Q: What does TASK give for GaAl$_2$As$_3$ in #156 (-1% biaxial strain parallel to (10$\bar{1}$0))?
A: The theoretical bandgap energy is 2.2 eV.

Task: estimate the DFT (r2SCAN) result for tialite (Al$_2$TiO$_5$) (-0.75% biaxial strain parallel to (100)).
Answer: distance from O to its farthest first-shell neighbor 2.126 angstrom and perpendicular strain ε$_⊥$ along the (100) normal 0.636 %

Q: What does DFT (r2SCAN) give for CaScTaAu$_2$ in #119?
A: The mass density is 9.554 g/cm³, the mean NN distance is 2.843 angstrom, the unit-cell parameter a is 4.444 angstrom, the c-axis length is 11.61 angstrom and the average distance from the Au site to its 5 nearest neighbors is 2.710 angstrom.

Task: estimate the OFR2 result for AuBC4N4 in P-43m (remark: doubtful).
Answer: directionally averaged hole effective mass (harmonic mean) 2.723 m_e

Q: What does r2SCAN+rVV10 give for ordered In$_{0.6}$Al$_{0.4}$P$_{0.6}$Sb$_{0.4}$ in #160 (remark: doubtful: it includes the strain energy of another functional's geometry)?
A: The ΔH$_f$ is -0.3 eV per atom.

Task: estimate the DFT (PBEsol) result for CsRb$_2$BiF$_6$ in #146.
Answer: Debye temperature (elastic) 164.9 K

Q: What does DFT (r2SCAN) give for LaIr in #63?
A: The cell volume per atom is 24 Å³/atom.

Q: What does PET-MAD-S 1.6 (machine-learned potential) give for K2NiF4-type K$_2$ZnF$_4$?
A: The cell volume per atom is 15 Å³/atom.
When K2ZnF4 (I4/mmm) is measured, the volume is 15.42 Å³/atom (diffraction).

Q: What does DFT (PBEsol) give for SrAuSF in #129?
A: The lowest zone-centre optic mode frequency (negative when imaginary) is -130.9 cm^-1.

Task: estimate the hybrid DFT (HSE06) result for CaY$_2$Au$_3$ in #123 (remark: doubtful: it includes the strain energy of another functional's geometry).
Answer: ΔH$_f$ -0.8 eV per atom

Q: What does r2SCAN+D3(BJ)-ATM+SOC give for ordered Cd$_{0.6}$Zn$_{0.4}$Se$_{0.4}$Te$_{0.6}$ in #44 (remark: doubtful: it includes the strain energy of another functional's geometry)?
A: The ΔH$_f$ is -0.6 eV per atom.

Task: estimate the DFT (r2SCAN) result for IrIn2 in Fm-3m.
Answer: unit-cell parameter a 6.352 angstrom, mass density 10.94 g/cm³ and mean NN distance 2.750 angstrom

Task: estimate the r2SCAN+D3(BJ) result for K2GaBC2 in C2/m.
Answer: ΔH$_f$ 0.3 eV per atom

Q: What does DFT (r2SCAN) give for PbB2Se4 in I422?
A: The unit-cell parameter a is 7.534 angstrom, the c-axis length is 5.512 angstrom, the mass density is 5.782 g/cm³, the mean NN distance is 2.232 angstrom and the average distance from Se to its 2 nearest neighbors is 2.071 angstrom.

Task: estimate the r2SCAN+SOC result for Pb$_3$SnSe$_4$ in #123.
Answer: cell volume per atom 29 Å³/atom

Task: estimate the PET-MAD-S 1.6 (machine-learned potential) result for TaNb$_2$Au$_6$ in #166.
Answer: B$_0$ 172 GPa

Q: What does DFT (r2SCAN) give for NaTbO2 in I41/amd (-0.5% biaxial strain in the (001) plane)?
A: The cell volume per atom is 14 Å³/atom.

Task: estimate the DFT (PBEsol) result for Cs$_3$NaSe in #221.
Answer: lowest zone-centre optic mode frequency (negative when imaginary) 20.90 cm^-1 and birefringence (n$_e$ − n$_o$) 0.000

Q: What does PET-OMat-S (machine-learned potential) give for GaBNP in #156 (-2.4% biaxial strain parallel to (0001))?
A: The κ$_l$,avg (300 K) is 138.7 W m⁻¹ K⁻¹, the lattice thermal conductivity perpendicular to the c axis at 300 K is 167.1 W m⁻¹ K⁻¹, the κ$_L$,c(300 K) is 81.85 W m⁻¹ K⁻¹ and the directionally averaged lattice thermal conductivity at 300 K without isotope scattering is 149.0 W m⁻¹ K⁻¹.

Task: estimate the DFT (PBEsol) result for MgYLa$_2$O in #123.
Answer: cell volume per atom 24 Å³/atom

Q: What does TM give for LaInOSe$_2$ in #39?
A: The cell volume per atom is 23 Å³/atom.

Q: What does DFT (PBEsol) give for RbPdO$_6$Br in #149?
A: The single-crystal elastic constant C33 is 59.14 GPa, the single-crystal elastic constant C44 is 13.98 GPa, the Poisson's ratio ν$_H$ in the Hill approximation is 0.298, the polycrystalline P-wave velocity is 4.628 km s⁻¹, the transverse sound velocity v$_t$ of the polycrystalline aggregate is 2.483 km s⁻¹ and the Debye temperature (elastic) is 332.4 K.

Task: estimate the hybrid DFT (HSE06) result for PdPt$_5$Ag$_2$ in #71.
Answer: cell volume per atom 16 Å³/atom

Task: estimate the r2SCAN+D3(BJ) result for CaCdH$_2$O$_2$F$_2$ in #6.
Answer: cell volume per atom 12 Å³/atom